DFT results

Y-Ni-Zn-Al compound Y3NiZn2Al3 [#189] by SevenNet-0 (machine-learned potential) => ΔHf -0.55 eV/atom
CuAlSTe [I212121], Cd substituting for Al, 1 in 8 by r2SCAN+D3(BJ) => substitution energy 1.04 eV
strontium ruthenium iridium oxide SrRuIrO6 [#149], neutral interstitial F atom, supercell size: 27 atoms, reference: pure elements by r²SCAN (remark: doubtful) => E_f -0.57 eV
Ca6ZnGa [I4/mmm] by GGA-PBEsol => bulk modulus B 25 GPa
B1 scandium phosphide by PET-OMat-S (machine-learned potential) => volume per atom 18.8 Å³ per atom [expt.: volume = 18.74 Å³/atom (diffraction)]
Ca-Mg-Ag compound Ca3Mg7Ag4 [#12], substitutional Pb impurity at the Mg site (site 4 of 4), 1/21 substitution by MS1 => density of states N(E) averaged over approximately EF ± 0.4 eV 0.493 states/eV per atom
strontium copper bismuth sulfide SrCuBiS3 [#63], neutral antisite Cu on the Sr sublattice, supercell size: 36 atoms, reference: pure elements by GGA-PBEsol => E_f 5.41 eV
cesium lithium chromium bromide Cs2LiCrBr6 [#164] by vdW-DF2 (remark: doubtful: it includes the strain energy of another functional's geometry) => ΔHf -1.69 eV/atom
I1 Mg1 Sb1 Se2(010) surface [#12], 4.0 Å thick by GGA-PBEsol => ionisation energy 6.00 eV
Ag1 In1 Se1 Te1(11-20) surface [#160], 8.9 Å thick by BEEF-vdW => calculated band gap 0.37 eV
alpha-PbO2-type SnO2 [Pbcn] by HSE => volume per atom 11.8 Å³ per atom [expt.: SnO2 (P42/mnm): volume = 11.92 Å³/atom (diffraction)]
Ag4 O5 Te1 [#87] by SevenNet-0 (machine-learned potential) (remark: without LO-TO splitting) => maximum zone-center phonon frequency (no LO-TO splitting) 554 cm-1
Ga5Al3As6Sb2 [Pm], neutral Al-on-Sb antisite (next to 1 Al and 3 Ga), 32-atom cell, from the pure elements by AM05 (remark: doubtful: it includes the strain energy of another functional's geometry) => E_f 1.82 eV
InAlO2 [R-3m], neutral O interstitial, 28-atom cell, from the pure elements by HSE (remark: doubtful: it includes the strain energy of another functional's geometry) => E_f 0.06 eV
NbWS2Se2 [C2/m] by DFT-LDA => density of states N(E) averaged over approximately EF ± 0.4 eV 0.516 states/eV per atom
Mo4S3Se3Te2 [Cm] by HSE06+D3(BJ) => calculated largest gap near EF 0.834 eV, calculated HOMO-LUMO energy gap ΔEHL 0.834 eV
W-Pt-Pd compound WPt14Pd [#123], neutral vacant Pt site (site 5 of 5), supercell size: 32 atoms, reference: pure elements by GGA-PBEsol => E_f 1.33 eV
CaMgLa2 [P4mm], (110) surface, 5.2 Å film by DFT-LDA => density of states N(E) averaged over approximately EF ± 0.2 eV 1.440 states/eV per atom
Cu4 Ge1 La2 P2 Sb1 [#24] by r2SCAN+SOC => density of states N(E) averaged over approximately EF ± 0.4 eV 0.199 states/eV per atom
tin lead oxide Sn3PbO8 [#6] by r²SCAN => hole effective mass (harmonic mean over directions) 1.955 mₑ, ΔE_mix vs. Pnma PbO2 and Pnma SnO2 11.62 meV per atom
TaN [I41md], S substituting for N, 1 in 18 by SevenNet-0 (machine-learned potential) => substitution energy 2.19 eV
Ta-Pd-Al compound TaPd6Al [#123], neutral interstitial O atom, supercell size: 32 atoms, reference: pure elements by SOGGA11 => E_f 0.34 eV
Cd1 Hg3 Se2 Te2(11-20) surface [#160], 4.5 Å thick by BEEF-vdW => electron affinity (EA) 4.16 eV
AuCu4In [F-43m], Ag substituting for In, 1 in 4 by mTASK => density of states N(E) averaged over approximately EF ± 0.4 eV 0.290 states/eV per atom